crystal; symmetry; system; lab value; method; remark; result
C3Si2; No. 160; -2% (11-20) biaxial strain; -; GFN1-xTB (tight binding); -; "E(ε) − E(0) 12.93 meV per atom; average in-plane stress (σxx + σyy)/2 (tensile > 0) -10.40 GPa"
Cu3Au-type Mg3In; -; -; -; PBE; -; bulk modulus B0 40 GPa
orthorhombic BaTiO3; -; -1.2% (001) biaxial strain; unstrained BaTiO3 (orthorhombic perovskite, Amm2): static permittivity 800 (213 to 268 K, approximate, below 100 MHz); PBEsol; -; static εr 75.2
MgH2; Pa-3; -; MgH2 (P42/mnm): volume 10.27 Å³/atom (diffraction); PET-MAD-S 1.6 (machine-learned potential); -; volume 9.1 Å^3/atom
WO3; P4/nmm; -; volume 13.83 Å³/atom (diffraction); PBE; -; volume 14.3 Å^3/atom
monoclinic NiP2; -; +1.6% (100) biaxial strain; -; LDA; doubtful: the gap is so narrow that the bands may be inverted; effective mass of electrons 0.09 mₑ
KRu2S6; No. 227; -; -; PBE; -; volume 23.1 Å^3/atom
ordered Sn0.375Si0.125Ge0.5; No. 156; -; -; revPBE; -; near-Fermi-level density of states (DOS, window half-width ≈ 0.2 eV) 0.174 states/eV per atom
Y3VO6; No. 36; -; -; PBE+U; -; volume 13.7 Å^3/atom
ordered NiSn0.75Si0.25; No. 6; +1.5% (010) biaxial strain; -; r2SCAN; -; "d_max from Si to its first coordination shell 2.488 Å; strain along the (010) plane normal -2.156 %"
Li3Fe4SbO8; No. 12; -; -; PBE+U; -; formation energy per atom -1.86 eV per atom
ordered Ta0.5Nb0.5Co3; No. 187; -; -; PBE; doubtful: the k-mesh, or the interpolation on it, may be too coarse; near-Fermi-level density of states (DOS, window half-width ≈ 0.2 eV) 0.995 states/eV per atom
SnGeSiN4; No. 6; +1% (001) biaxial strain; -; PBE; -; volume 13.5 Å^3/atom
LaLuGeI2; -; atomically thin sheet; -; HSE03; -; calculated direct band gap 0.806 eV
SnBiSbTe4; -; atomically thin sheet; -; PBE; -; ionisation energy 5.06 eV
NbSiC2; P3m1; -; -; PET-OMat-S (machine-learned potential); -; formation energy per atom 0.08 eV per atom